DFT results

compound & symmetry & case & experiment & method & remark & result \\
\hline
cadmium(II) sulfide (CdS) & P63/mmc, #194 & - & - & DFT-PBE & doubtful: it includes the strain energy of another functional's geometry & energy relative to the wurtzite structure 179.3 meV/atom \\
wurtzite zinc(II) sulfide & - & under an applied pressure of 4 GPa & ZnS (2H, P63mc) at ambient pressure: band gap = 3.91 eV (2 K, gap at Gamma) & mBJ & - & computed band gap 4.07 eV \\
Al2GaPSb2 & Cm, #8 & - & - & DFT-r2SCAN & - & hole mass (harmonic mean over directions) 0.202 m_e \\
NbTiGe & P3m1, #156 & - & - & DFT-r2SCAN & - & volume 17.5 Å³/atom \\
rock-salt scandium monoantimonide & Fm-3m, #225 & - & bulk modulus = 58 GPa (powder, synchrotron X-ray diffraction under pressure) & DFT-PBE & - & bulk modulus 66 GPa \\
Cd4SrBaAs4 & C2/m, #12 & - & - & DFT-PBE & - & formation energy -0.63 eV/atom \\
rock-salt strontium monoselenide & - & - & - & DFT-PBEsol & - & mean electron effective mass 0.37 m_e \\
AgRhIr2 & P3m1, #156 & - & - & DFT-r2SCAN & - & resistivity times mean free path, ρλ (mean over directions) 6.008 10⁻¹⁶ Ω m²; resistivity times mean free path, ρλ (in the basal plane) 5.264 10⁻¹⁶ Ω m²; resistivity times mean free path, ρλ (along c) 8.377 10⁻¹⁶ Ω m²; Poisson's ratio (Hill average) 0.318; longitudinal speed of sound in a polycrystal 4.780 km/s; transverse speed of sound in a polycrystal 2.471 km/s \\
BaHgO2 & R-3m & - & - & SevenNet-l3i5 (machine-learned potential) & without LO-TO splitting & highest zone-center phonon frequency 588 cm-1 \\
Nb3Ru2Al & P4/mmm & - & - & DFT-PBEsol & - & resistivity times mean free path, ρλ (in the basal plane) 8.217 10⁻¹⁶ Ω m²; resistivity times mean free path, ρλ (along c) 25.42 10⁻¹⁶ Ω m²; Poisson's ratio (Hill average) 0.328; longitudinal speed of sound in a polycrystal 5.741 km/s; transverse speed of sound in a polycrystal 2.902 km/s; elastic Debye temperature 384.8 K \\
AlCuTi & I4mm, #107 & - & - & DFT-PBE & - & density of states within about 0.2 eV of the Fermi level 0.727 states/eV per atom; mean Fermi velocity 2.972 10⁵ m/s \\
CuCaO2 & P4/mmm, #123 & under an applied pressure of 20 GPa & - & DFT-r2SCAN & - & lowest optical phonon at the zone centre (negative if imaginary) 172.2 cm⁻¹ \\
rock-salt hafnium mononitride & - & uniaxial strain ∥ [001]: +3%, transverse dimensions constant & - & DFT-r2SCAN & - & lowest optical phonon at the zone centre (negative if imaginary) 409.9 cm⁻¹ \\
Al5W & P6322, #182 & - & - & DFT-PBEsol & - & volume 15.2 Å³/atom \\
sodium yttrium sulfide (NaYS2) & R-3m, #166 & - & - & PET-OMAD-S (machine-learned potential) & - & elastic constant C44 28.86 GPa; Poisson's ratio (Hill average) 0.224; longitudinal speed of sound in a polycrystal 5.219 km/s; transverse speed of sound in a polycrystal 3.114 km/s; elastic Debye temperature 365.7 K \\
Al2InNAs2 & I-4m2, #119 & - & - & DFT-PBE & - & formation energy -0.31 eV/atom \\
beta-cristobalite-type germanium oxide & I-42d, #122 & - & - & DFT (LDA) & doubtful & hole mass (harmonic mean over directions) 2.761 m_e \\
HfTiCN & P3m1 & - & - & DFT-PBEsol & - & phonon-limited resistivity at 300 K 33.2 μΩ cm \\
sulvanite-type copper tantalum telluride & - & - & - & DFT-PBEsol & - & Poisson's ratio (Hill average) 0.231; longitudinal speed of sound in a polycrystal 3.058 km/s; transverse speed of sound in a polycrystal 1.809 km/s; elastic Debye temperature 203.5 K \\
rutile iridium dioxide & - & under biaxial strain of +2.4% in the (001) plane & unstrained IrO2 (P42/mnm): volume = 10.68 Å³/atom (diffraction) & DFT-PBEsol & - & volume 10.8 Å³/atom \\
fcc technetium & - & - & - & DFT-r2SCAN & - & density of states within about 0.2 eV of the Fermi level 1.035 states/eV per atom; mean Fermi velocity 7.141 10⁵ m/s \\
TiMoN & I-4m2 & - & - & DFT-PBEsol & - & resistivity times mean free path, ρλ (in the basal plane) 17.32 10⁻¹⁶ Ω m²; resistivity times mean free path, ρλ (along c) 15.85 10⁻¹⁶ Ω m²; Poisson's ratio (Hill average) 0.283; longitudinal speed of sound in a polycrystal 7.318 km/s; transverse speed of sound in a polycrystal 4.029 km/s; elastic Debye temperature 588.9 K \\
fluorite TiO2 & Fm-3m & - & TiO2 (P42/mnm): volume = 10.38 Å³/atom (diffraction) & MACE-MPA-0+D3(BJ) (machine-learned potential) & - & volume 9.2 Å³/atom \\
half-Heusler NiTiSi & - & under an applied pressure of 15 GPa & NiTiSi (Pnma) at ambient pressure: volume = 13.19 Å³/atom (diffraction) & DFT-PBEsol & - & volume 13.0 Å³/atom \\